Calculated properties

[DFT-r2SCAN] BaAl2SnO6 (R32): mass per unit volume = 6.104 g/cm3, nearest-neighbor distance averaged over all atoms = 1.993 Å, a-axis lattice constant = 5.342 Å, c lattice constant = 13.41 Å, ⟨d_NN⟩ (Ba site, 3-fold coordination) = 2.497 Å
[DFT (LDA)] In3Se2S (Cm), biaxial ε_∥ = +2%, (100) plane (remark: doubtful: the gap is so narrow that the bands may be inverted): directional harmonic mean hole mass ⟨1/m_h*⟩⁻¹ = 0.101 m₀
[PBE+U] defect chalcopyrite ZnGa2Se4 (I-4): directional harmonic mean hole mass ⟨1/m_h*⟩⁻¹ = 0.322 m₀
[DFT-PBE] YCl3 (Pm-3m): mass per unit volume = 2.209 g/cm3, nearest-neighbor distance averaged over all atoms = 2.637 Å, a-axis lattice constant = 5.275 Å, ⟨d_NN⟩ (Cl site, 2-fold coordination) = 2.637 Å [observed: YCl3 (C2/m): density 2.67 g/cm³]
[SevenNet-l3i5 (machine-learned potential)] orthorhombic LaTaO4: cell volume per atom = 14.1 Å³/atom [observed: volume 13.70 Å³/atom (diffraction)]
[PW91] Sc2InN3 (C2/m), C2/m atomic arrangement with 50% mixed pairs (remark: doubtful: it includes the strain energy of another functional's geometry): E_rel (reference: C2/m ordering, 44% unlike pairs) = 5.197 meV/atom
[PBE+D3(BJ)] CuSbF2Br2 (P4mm): mass per unit volume = 5.377 g/cm3, nearest-neighbor distance averaged over all atoms = 2.370 Å, a-axis lattice constant = 3.743 Å, c lattice constant = 8.447 Å, mean distance between the Br site and its first-shell neighbors = 2.639 Å
[SCAN] Ga3AlAs4 (Pm), applied [001]–[100] shear of +1.5%: CBM effective mass = 0.05 m₀
[DFT-PBE] Sn2Al (I4/mmm), -3% uniaxial strain along [110]: cell volume per atom = 24.5 Å³/atom
[DFT-PBE] FePtNi (P3m1), biaxial ε_∥ = -1%, (0001) plane: magnetic moment per atom = 1.23 Bohr magnetons per atom
[DFT-PBEsol] Ru2PtNiGe4 (Pm), +1% strain applied along the [100] axis: density of states N(E) averaged over approximately E_F ± 0.4 eV = 0.429 states/eV per atom, energy difference ΔE with respect to the unstrained lattice = 0.746 meV/atom, uniaxial stress (+ tensile, − compressive) = 1.557 GPa
[DFT-r2SCAN] Ba2Fe4S3Se3 (Amm2), applied [010]–[001] shear of +4.5% (remark: doubtful): density of states N(E) averaged over approximately E_F ± 0.4 eV = 0.536 states/eV per atom
[GW (G₀W₀@PBE)] HfO2 (P4_2/nmc), +1% strain applied along the [001] axis: computed E_g^dir = 6.191 eV [observed: unstrained HfO2 (monoclinic, P21/c): smallest direct gap 5.61 eV (powder, 300 K, diffuse reflectance)]
[PBE+D3(BJ)] Ti2VSnSe8 (P-3m1), biaxial ε_∥ = -3.6%, (0001) plane: density of states N(E) averaged over approximately E_F ± 0.4 eV = 0.412 states/eV per atom, spin polarisation near the Fermi level = 17.15 %, highest spin moment of any atom = 0.955 μ_B, energy difference ΔE with respect to the unstrained lattice = 23.72 meV/atom, mean in-plane normal stress in the tension-positive convention = -4.734 GPa
[DFT-PBEsol] ScCuS2 (P3m1): static dielectric constant = 20.0
[GW (G₀W₀@PBEsol)] SnGeSi6 (R3m): computed energy gap = 0.51 eV